Formula & Symmetry & Method & Bulk elastic modulus [GPa] & measured \\
\hline
cubic Mg₃CdSe₄ & P4̄3m & r2SCAN & 50 & - \\
alpha-potassium gadolinium tungstate & - & r2SCAN & 100 & - \\
ThB12 & Fm-3m & r2SCAN+rVV10 & 236 & - \\
NiAs-type CoSb & P63/mmc & r2SCAN & 112 & - \\
hexagonal bismuth phosphate & P3₁21 & r2SCAN+rVV10 & 69 & BiPO4 (monazite-type monoclinic (phase II), P21/c): bulk modulus 101 GPa (300 K, high-pressure powder XRD) \\
Ti3C2Sb & P63/mmc & r2SCAN & 169 & - \\
guanajuatite (bismuth selenide) & - & r2SCAN+rVV10 & 31 & Bi2Se3 (R-3m): bulk modulus 32.9 GPa (powder, equation-of-state fit) \\
orthorhombic Sc₃Sb₂Te & Immm & r2SCAN+rVV10 & 71 & - \\
hexagonal ErNiAl & P6̄2m & r2SCAN & 105 & - \\
cubic La₃PI₃ & I4₁32 & r2SCAN & 35 & - \\
TiVO3 & R3c & r2SCAN & 213 & - \\
monoclinic Ba₇Bi₄O & C2/m & r2SCAN+rVV10 & 23 & - \\
rhombohedral ZrTiN₂ & R3̄m & PBEsol & 277 & - \\
rhombohedral NaCeSe₂ & R3̄m & r2SCAN & 37 & - \\
La2Au3Sb & Pmm2 & r2SCAN+rVV10 & 84 & - \\
tetragonal Sr₈As₅Te & I4̄ & r2SCAN+rVV10 & 41 & - \\
monoclinic Bi₇O₅F₁₁ & C2 & r2SCAN & 65 & - \\
Nb10C7 & C2/m & r2SCAN & 236 & - \\
Y5Ir2O12 & C2/m & r2SCAN+rVV10 & 168 & - \\
monoclinic Ti₃CO & C2/c & r2SCAN & 187 & - \\
orthorhombic MgGa₂SnN₄ & Pmn2₁ & r2SCAN+rVV10 & 165 & - \\
orthorhombic Ba₂MoN₃ & Cmce & r2SCAN & 71 & - \\
monoclinic Bi₄Te₅S & Cm & r2SCAN+rVV10 & 29 & - \\
tetragonal K₂HgSnTe₄ & I4̄2m & r2SCAN & 18 & - \\